First-principles data

Formula; Space group; System; Functional; Result; experiment
In3Ga2Al2Sb7; I-4m2; -; PET-OMAD-S (machine-learned potential); "Voigt–Reuss–Hill shear modulus 22.81 GPa; polycrystalline Young's modulus (Hill) 58.54 GPa; C11 79.83 GPa; C12 19.17 GPa; C13 35.46 GPa; C33 65.25 GPa"; -
fcc copper; -; under biaxial strain of +1% in the (110) plane; DFT (PBEsol); volume per atom 11.4 Å³/atom; unstrained Cu (Fm-3m): volume 11.79 Å³/atom (293 K, diffraction)
rocksalt cadmium sulphide; Fm-3m, #225; under biaxial strain of +0.5% in the (110) plane; r2SCAN meta-GGA; volume per atom 20.4 Å³/atom; unstrained CdS (F-43m): volume 24.81 Å³/atom (diffraction)
Ga4InBAs6; P3m1, #156; -; HSE06 hybrid DFT; calculated E_g (direct) 0.178 eV; -
Al2Ga3AsSb4; Imm2, #44; -; HSE06 hybrid DFT; calculated band gap 1.00 eV; -
AuHf; Pmma, #51; -; r2SCAN meta-GGA; "density 16.30 g/cc; average nearest-neighbor distance ⟨d_NN⟩ 2.888 Å; unit cell dimension a 4.828 Å; lattice parameter b 3.175 Å; unit-cell edge length c 4.989 Å; Hf-site bond length averaged over the 12 nearest neighbours 3.027 Å"; -
Li2H6SO3; Amm2, #38; -; rVV10; CBM effective mass 0.42 m_0; -
V2TaIr; P42/mmc; -; PET-MAD-S 1.6 (machine-learned potential); bulk elastic modulus 222 GPa; -